DFT results

DD-PBE0 gives RbKAuP (space group Amm2) a calculated largest eigenvalue gap in the neighborhood of the Fermi level of 1.755 eV and a calculated highest occupied to lowest unoccupied eigenvalue gap of 1.755 eV.
DFT-HSE06 gives a neutral O interstitial in Ga7As5Sb2 (space group P1) (28-atom cell) a calculated largest eigenvalue gap in the neighborhood of the Fermi level of 0.865 eV and a calculated highest occupied to lowest unoccupied eigenvalue gap of 0.865 eV.
DD-RSH-CAM gives a Pt_Al center in AlN (on 1 of 36 sublattice sites) (remark: doubtful) a calculated largest eigenvalue gap in the neighborhood of the Fermi level of 3.264 eV. Experiment gives undoped AlN (P63mc) a band gap of 6.0 eV (direct).
r2SCAN+rVV10 predicts that an Al_Ga center (site 1 of 2) in BaGa₄O₇ (space group Pmn2₁) (on 1 of 16 sublattice sites) has a calculated largest eigenvalue gap in the neighborhood of the Fermi level of 3.526 eV and a calculated highest occupied to lowest unoccupied eigenvalue gap of 3.526 eV.
DFT-HSE06 gives a neutral v_Sr center in SrCa₂PbTe₄ (space group P2/m) (32-atom simulation cell) a calculated largest eigenvalue gap in the neighborhood of the Fermi level of 2.531 eV and a calculated highest occupied to lowest unoccupied eigenvalue gap of 0.000 eV.
M05 predicts that La₂MoO₆ (space group I4₁/acd) has a calculated largest eigenvalue gap in the neighborhood of the Fermi level of 4.979 eV and a calculated highest occupied to lowest unoccupied eigenvalue gap of 4.979 eV. In experiments on La2MoO6 (I41/acd), the optical gap is 3.65 eV (at an unstated temperature, by reflection spectroscopy, on a powder).
DFT-HSE06 predicts that an As_N center (site 1 of 2) in orthorhombic MgSiN₂ (on 1 of 16 sublattice sites) has a calculated largest eigenvalue gap in the neighborhood of the Fermi level of 4.094 eV and a calculated highest occupied to lowest unoccupied eigenvalue gap of 4.094 eV. When undoped MgSiN2 (Pna21) is measured, the band gap is 5.6 eV (X-ray emission and absorption).
MS0 gives a neutral v_In center in ScIn₂AlN₄ (space group Amm2) (32-atom simulation cell) a calculated largest eigenvalue gap in the neighborhood of the Fermi level of 0.366 eV and a calculated highest occupied to lowest unoccupied eigenvalue gap of 0.366 eV.